{"formula": "Nb2RuCo3", "sg": "R-3m, No. 166", "xc": "DFT-PBEsol", "electronic DOS in a window of about ±0.2 eV centered on the Fermi energy [states/eV per atom]": 1.482}
{"formula": "Mn5Ni", "sg": "Amm2, No. 38", "xc": "DFT (LDA)", "electronic DOS in a window of about ±0.2 eV centered on the Fermi energy [states/eV per atom]": 1.297}
{"formula": "TlPtBiO6", "sg": "P312, No. 149", "case": "(10-10) biaxial strain, ε = -0.8%", "xc": "DFT-PBEsol", "electronic DOS in a window of about ±0.2 eV centered on the Fermi energy [states/eV per atom]": 0.181, "strain-induced change in total energy [meV atom⁻¹]": 1.130, "mean in-plane stress σ∥ (positive = tensile) [GPa]": -1.450}
{"formula": "MoCo4Pt", "sg": "F-43m, No. 216", "xc": "DFT (LDA)", "electronic DOS in a window of about ±0.2 eV centered on the Fermi energy [states/eV per atom]": 1.466, "spin polarization near the Fermi level [%]": -52.25, "modulus of rigidity (Hill average) [GPa]": 143.1, "Young's modulus (Voigt–Reuss–Hill average) [GPa]": 371.3, "C11 [GPa]": 487.1, "C12 [GPa]": 213.6}
{"formula": "Ag2AuAl", "sg": "P4/mmm, No. 123", "xc": "AM05", "electronic DOS in a window of about ±0.2 eV centered on the Fermi energy [states/eV per atom]": 0.285, "mean magnitude of the group velocity on the Fermi surface [10⁵ m/s]": 9.398, "modulus of rigidity (Hill average) [GPa]": 26.73, "Young's modulus (Voigt–Reuss–Hill average) [GPa]": 74.93, "C11 [GPa]": 167.7, "C12 [GPa]": 92.37}
{"formula": "VWMoSe6", "sg": "P3m1", "case": "on the lattice of NbWMoSe6", "xc": "DFT-PBEsol", "electronic DOS in a window of about ±0.2 eV centered on the Fermi energy [states/eV per atom]": 0.170, "spin polarization near the Fermi level [%]": -39.76, "maximum spin magnetic moment on a single atom [Bohr magnetons]": 1.058}
{"formula": "NiPtSi2", "sg": "Pmn21, No. 31", "xc": "BEEF-vdW", "electronic DOS in a window of about ±0.2 eV centered on the Fermi energy [states/eV per atom]": 0.276}
{"formula": "ZrTaW", "sg": "Imma, No. 74", "xc": "optB86b-vdW", "electronic DOS in a window of about ±0.2 eV centered on the Fermi energy [states/eV per atom]": 1.112}
{"formula": "NbMnNiAl", "sg": "F-43m", "case": "on the lattice of NbMnIrAl", "xc": "DFT-HSE06", "electronic DOS in a window of about ±0.2 eV centered on the Fermi energy [states/eV per atom]": 0.613, "spin polarization near the Fermi level [%]": -74.02, "C44 [GPa]": 64.92, "maximum spin magnetic moment on a single atom [Bohr magnetons]": 3.536}
{"formula": "HfVSb", "sg": "I4/mmm, No. 139", "case": "(110) biaxial strain, ε = +1%", "xc": "DFT-r2SCAN", "electronic DOS in a window of about ±0.2 eV centered on the Fermi energy [states/eV per atom]": 0.522, "strain-induced change in total energy [meV atom⁻¹]": 4.004, "mean in-plane stress σ∥ (positive = tensile) [GPa]": 3.249}
{"formula": "Hf2P3", "sg": "Cmcm, No. 63", "xc": "DFT (LDA)", "electronic DOS in a window of about ±0.2 eV centered on the Fermi energy [states/eV per atom]": 0.430}
{"formula": "YO2", "sg": "P42/mnm, No. 136", "xc": "SCAN", "electronic DOS in a window of about ±0.2 eV centered on the Fermi energy [states/eV per atom]": 1.776}
{"formula": "NaUO4", "sg": "R-3m, No. 166", "case": "biaxially strained by +3.6% in the (0001) plane, cell otherwise fixed", "xc": "HSE12s", "electronic DOS in a window of about ±0.2 eV centered on the Fermi energy [states/eV per atom]": 0.188, "strain-induced change in total energy [meV atom⁻¹]": 32.09, "mean in-plane stress σ∥ (positive = tensile) [GPa]": 9.808}
{"formula": "NiSbSe4", "sg": "C2/m, No. 12", "case": "external pressure of 2 GPa", "xc": "optB88-vdW", "electronic DOS in a window of about ±0.2 eV centered on the Fermi energy [states/eV per atom]": 0.611}
{"formula": "Ni3Li", "sg": "I4/mmm, No. 139", "xc": "DFT (LDA)", "electronic DOS in a window of about ±0.2 eV centered on the Fermi energy [states/eV per atom]": 1.171, "spin polarization near the Fermi level [%]": -38.88, "maximum spin magnetic moment on a single atom [Bohr magnetons]": 0.506}
{"formula": "VNi7Ge2", "sg": "I4/mmm, No. 139", "case": "external pressure of 2 GPa", "xc": "optB88-vdW", "electronic DOS in a window of about ±0.2 eV centered on the Fermi energy [states/eV per atom]": 0.464}
{"formula": "Heusler TiCo2Al", "sg": "Fm-3m, No. 225", "xc": "DFT-PBEsol", "electronic DOS in a window of about ±0.2 eV centered on the Fermi energy [states/eV per atom]": 0.491, "mean magnitude of the group velocity on the Fermi surface [10⁵ m/s]": 2.865, "spin polarization near the Fermi level [%]": 56.73, "maximum spin magnetic moment on a single atom [Bohr magnetons]": 0.573, "measured": "ordered moment = 0.35 μB (for Co)"}
{"formula": "NiPt3", "sg": "P4/nmm, No. 129", "case": "fixed IrPt3 cell", "xc": "DFT-r2SCAN", "electronic DOS in a window of about ±0.2 eV centered on the Fermi energy [states/eV per atom]": 1.291, "spin polarization near the Fermi level [%]": -36.18, "maximum spin magnetic moment on a single atom [Bohr magnetons]": 0.906}
{"formula": "indium(I) selenide (In2Se)", "sg": "C2/m, No. 12", "xc": "WC", "electronic DOS in a window of about ±0.2 eV centered on the Fermi energy [states/eV per atom]": 0.173}
{"formula": "YNi4Cd", "sg": "F-43m, No. 216", "case": "(001) biaxial strain, ε = -1%", "xc": "DFT-PBEsol", "electronic DOS in a window of about ±0.2 eV centered on the Fermi energy [states/eV per atom]": 0.738, "strain-induced change in total energy [meV atom⁻¹]": 2.209, "mean in-plane stress σ∥ (positive = tensile) [GPa]": -2.420}
{"formula": "Hf2C3", "sg": "Cmcm, No. 63", "case": "fixed Hf2B3 cell", "xc": "DFT-r2SCAN", "electronic DOS in a window of about ±0.2 eV centered on the Fermi energy [states/eV per atom]": 0.252}
{"formula": "Ba2Ga3Ge", "sg": "Imm2, No. 44", "case": "fixed Ba2Si3Ge cell", "xc": "DFT (LDA)", "electronic DOS in a window of about ±0.2 eV centered on the Fermi energy [states/eV per atom]": 0.618}
{"formula": "Ga3Al2N4Sb", "sg": "Cm", "case": "+1% biaxial strain in the (001) plane", "xc": "DFT-r2SCAN", "electronic DOS in a window of about ±0.2 eV centered on the Fermi energy [states/eV per atom]": 0.174}
{"formula": "La6C2BiSb", "sg": "Fm-3m, No. 225", "xc": "mBEEF", "electronic DOS in a window of about ±0.2 eV centered on the Fermi energy [states/eV per atom]": 0.722}